Simulation summary

MACE-MPA-0 (machine-learned potential) run on BiCrO3 [P4mm] (remark: not the ground state) finished: V/N = 12.6 A^3/atom [experiment: BiCrO3 (C2/c): volume 11.77 Å³/atom (50 K, diffraction)]
r²SCAN0 run on Al3PAs2 [Imm2], on the lattice of Ga3PAs2 finished: calculated bandgap energy = 2.96 eV
r²SCAN run on Cs4TiGeCl12 [R-3m] finished: static dielectric constant ε_0 = 5.6
GGA-PBE run on HfCrN2 [P-3m1], fixed HfMoN2 cell finished: magnetization M = 0.62 μ_B/atom
HSE06@PBE run on cubic CaF2 finished: calculated E_g (direct) = 10.11 eV [experiment: smallest direct gap 12.1 eV (far-UV reflectance)]
GGA-PBE run on HfSnO4 [I4_1md], under 15 GPa finished: electron effective mass = 0.32 m_e
GGA-PBEsol run on Li2VNbO6 [P4/m] (remark: doubtful) finished: electron effective mass = 0.47 m_e
GGA-PBEsol run on NiZnGa4 [C2/m], -0.75% (001) biaxial strain finished: a = 7.035 Å, length of lattice vector b = 4.041 Å, unit-cell parameter c = 7.215 Å, density = 6.922 g/cm^3, mean nearest-neighbor separation = 2.431 Å, smallest first-neighbour distance of zinc = 2.546 Å
HSE run on cubic SrF2 [Fm-3m] finished: calculated bandgap energy = 9.07 eV
SevenNet-l3i5 (machine-learned potential) run on CdS [P6_3mc], -0.5% (10-10) biaxial strain finished: strain energy per atom = 0.286 meV/atom, average in-plane stress (tensile positive) = -0.349 GPa
GGA-PBE run on NaAgTa2O6 [R3], under 2 GPa finished: electron effective mass = 0.47 m_e
DFT-LDA run on InBC [P-6m2] finished: V/N = 11.7 A^3/atom
GGA-PBE run on HfZr3O8 [Pmmm] (remark: doubtful) finished: directionally averaged hole effective mass (harmonic mean) = 0.712 m_e
PBE+D3(BJ) run on WMo3S6Se2 [P-6m2] finished: enthalpy of formation = -0.90 eV per atom
HSE06@PBE run on KNaHI [P4mm] finished: calculated E_g (direct) = 4.699 eV
GGA-PBE run on rock-salt BaS [Fm-3m], +1% biaxial strain in the (001) plane (remark: doubtful) finished: electron effective mass = 0.45 m_e
GGA-PBE run on TaPtTe4 [P2/m] (remark: doubtful: it includes the strain energy of another functional's geometry) finished: enthalpy of formation = -0.22 eV per atom
r²SCAN run on ZrSnS4, free-standing 2D crystal, uniaxial strain of +1.6% in the sheet plane, transverse to the shortest primitive vector finished: electron affinity (EA) = 6.30 eV
GGA-PBE run on M'-YTaO4 [P2/c], +1.6% biaxial strain in the (001) plane finished: d_max from O to its first coordination shell = 2.009 Å, strain along the (001) plane normal = -0.963 %
MS2 run on GeSi2 [C2/m], +1.5% (001) biaxial strain finished: calculated bandgap energy = 0.75 eV
DFT-LDA run on Cr3Co3Ge2 [P-6m2] finished: density of states within about 0.2 eV of the Fermi energy = 1.188 states/eV per atom
GGA-PBE run on TaW2 [Fmmm] finished: density of states within about 0.2 eV of the Fermi energy = 0.464 states/eV per atom, average electron speed at the Fermi level = 7.505 10⁵ m/s
revPBE run on MgZnO2 [P4/mmm], under uniaxial strain of +3% in the [110] direction finished: calculated bandgap energy = 1.51 eV [experiment: Mg0.5Zn0.5O (alloy): band gap 4.5 eV (film)]
r²SCAN run on BaCaTi2O6 [Pmm2], under uniaxial strain of +3% in the [010] direction finished: a = 3.892 Å, length of lattice vector b = 8.037 Å, unit-cell parameter c = 3.973 Å, density = 4.933 g/cm^3, mean nearest-neighbor separation = 2.057 Å, smallest first-neighbour distance of oxygen = 1.841 Å